Computed values

optB86b-vdW run on InAlP₂ [I-42d, tetragonal] finished: a = 5.699 angstrom, c lattice constant = 11.347 angstrom
r2SCAN-L run on zinc-blende CuCl [F-43m] finished: a = 5.372 angstrom [experiment: a = 5.42 Å (ZnS type)]
BEEF-vdW run on cesium carbonate (Cs₂CO₃) [P2₁/c, monoclinic] finished: a = 6.276 angstrom, b-axis length = 10.365 angstrom, c lattice constant = 8.521 angstrom, crystallographic angle β = 96.34 °
r2SCAN+rVV10 run on YAH (yttrium orthoaluminate) finished: a = 3.448 angstrom, c lattice constant = 11.350 angstrom [experiment: a = 3.68, c = 10.52 Å (diffraction)]
r2SCAN0 run on ErAu2 [I4/mmm] finished: a = 3.671 angstrom, c lattice constant = 8.923 angstrom [experiment: a = 3.665, c = 8.932 Å (CaC2 type)]
revPBE run on 9R-BaRuO3 [R-3m] finished: a = 5.845 angstrom, c lattice constant = 22.037 angstrom [experiment: a = 5.748, c = 21.578 Å (9-layer polytype, synchrotron X-ray powder diffraction)]
BEEF-vdW run on indium niobate (InNbO₄) [P2/c, monoclinic] finished: a = 4.907 angstrom, b-axis length = 5.895 angstrom, c lattice constant = 5.213 angstrom, crystallographic angle β = 91.01 ° [experiment: a = 4.836, b = 5.771, c = 5.144 Å (powder X-ray diffraction, on the paper's own axes)]
DFT-PBEsol run on NaYbP₂S₆ [P-1, triclinic] finished: a = 6.862 angstrom, b-axis length = 7.074 angstrom, c lattice constant = 8.963 angstrom, unit-cell parameter α = 87.51 °, crystallographic angle β = 87.75 °, unit-cell parameter γ = 89.31 °
DFT-PBE run on gamma-silver tungstate [Fd-3m, cubic] finished: a = 9.484 angstrom [experiment: a = 9.335 Å (powder X-ray diffraction)]
DFT-r2SCAN run on K₂Hg₃Sn₂S₈ [Aea2, orthorhombic] finished: a = 19.824 angstrom, b-axis length = 10.035 angstrom, c lattice constant = 8.569 angstrom [experiment: a = 19.563, b = 9.853, c = 8.467 Å (single crystal, single-crystal X-ray diffraction, on the paper's own axes)]
vdW-DF2 run on L12 LaPd3 [Pm-3m] finished: a = 4.390 angstrom [experiment: a = 4.233 Å (ordered Cu3Au type)]
DFT-PBE run on face-centered cubic lead finished: a = 5.041 angstrom [experiment: a = 4.949 Å (fcc)]